Computed values

HSEsol gives NaAlSe2 in I-42d a computed E_g of 3.51 eV.

r2SCAN+SOC gives rhombohedral Na2Hg2CaBi2 in R-3m a computed E_g of 0.00 eV.

MS2 gives cubic phosphorus (P) in Pa-3 a computed E_g of 1.88 eV. In the lab, P (orthorhombic black phosphorus (A17), Cmce) shows a band gap of 0.35 eV.

DFT-HSE06 predicts that tetragonal plutonium monoantimonide (PuSb) in P4/mmm (remark: doubtful: it relaxed to a cell whose proportions differ from the given one's by over 8%) has a computed E_g of 0.00 eV.

rev-vdW-DF2 gives triclinic sulfur dioxide (SO2) in P1 a computed E_g of 2.53 eV.

DFT-HSE06 gives triclinic Mg2Zn3Se2O3 in P1 a computed E_g of 2.20 eV.

DFT-r2SCAN predicts that rhombohedral KBa2O6Cl in R-3m has a computed E_g of 2.24 eV.

DFT-HSE06 gives PdTe5 in C2/m (-1% biaxial strain in the (001) plane) a computed E_g of 0.00 eV.

GW (G₀W₀@r2SCAN) gives triclinic ZnIn3AsTe4 in P1 (P1 atomic arrangement with 50% mixed pairs) a computed E_g of 1.53 eV.

DFT-HSE06 predicts that monoclinic LiAuH2S2 in Pm (at p = 9 GPa) has a computed E_g of 1.76 eV.

AM05 predicts that orthorhombic CrPt2 in Immm (same cell size and shape as NbPt2) has a computed E_g of 0.00 eV.

HSE06+D3 gives Ga5Al3TeSe7 in P3m1 a computed E_g of 1.21 eV.

rev-vdW-DF2 predicts that triclinic C28H18N6 in P-1 has a computed E_g of 0.16 eV.

v2-sregTM gives Hf3ZrCN2 in R3m a computed E_g of 0.00 eV.

r2SCAN+D3(BJ) gives CSe2 in P42/mnm (at 0.5 GPa, started as P42/mnm) a computed E_g of 2.26 eV.

DFT-HSE06 predicts that orthorhombic Co5Pt4Ni in Pmmm has a computed E_g of 0.00 eV.

TASK gives tetragonal Sr4Li3AgTe4F4 in I-42m a computed E_g of 3.82 eV.

DFT-HSE06 predicts that NdCuCoP2 in I-4m2 has a computed E_g of 0.00 eV.

GW (G₀W₀@PBE) gives orthorhombic titanium monosilicide (TiSi) in Cmmm (ε_[001] = +1%, uniaxial) a computed E_g of 0.00 eV. Experiment gives unstrained TiSi (Pnma) a band gap of 0 eV (metallic, no gap).

HSEsol gives body-centered cubic aluminum (at p = 10 GPa) a computed E_g of 0.00 eV. Experimentally, Al (phase not stated) at ambient pressure has a band gap of 0 eV (a metal, no gap).

MN15-L predicts that tetragonal LaFeSi in P4/nmm has a computed E_g of 0.00 eV.

HSE06@PBE gives orthorhombic AlGa2N3 in Cmc21 a computed E_g of 4.01 eV. When AlGa2N3 (alloy, P63mc) is measured, the band gap is 4.09 eV (film, photoluminescence peak).

DFT (LDA) gives hexagonal FePdS2 in P-6m2 (ε_[0001] = -3%, uniaxial) a computed E_g of 0.00 eV.

HSE03 predicts that orthorhombic Ce2O2Cl5 in Cmmm (ε_biax = -2.25% in the (010) plane) has a computed E_g of 0.00 eV.

DFT-HSE06 gives Hg3Zn2S5 in I-4m2 a computed E_g of 1.25 eV.

DFT-PBEsol predicts that Ba2CoPO6 in Fm-3m (spins alternating (111) planes) has a computed E_g of 0.00 eV.

AM05 gives orthorhombic CuCoSnTe4 in Imma a computed E_g of 0.00 eV.

r2SCAN+rVV10 predicts that Ca2WSeO8 in P2/c (+2.25% uniaxial strain along [100]) has a computed E_g of 4.56 eV.

DFT-PBEsol predicts that rhombohedral Eu3SnZnTe5 in R3m (at p = 1 GPa) has a computed E_g of 0.00 eV.

HISS gives rhombohedral Cr2SnC in R3m a computed E_g of 0.00 eV.

vdW-DF gives trigonal ordered Sn0.5Si0.5O2 in P321 a computed E_g of 2.68 eV.

DFT-HSE06 gives rhombohedral BaNiCu2 in R-3m a computed E_g of 0.00 eV.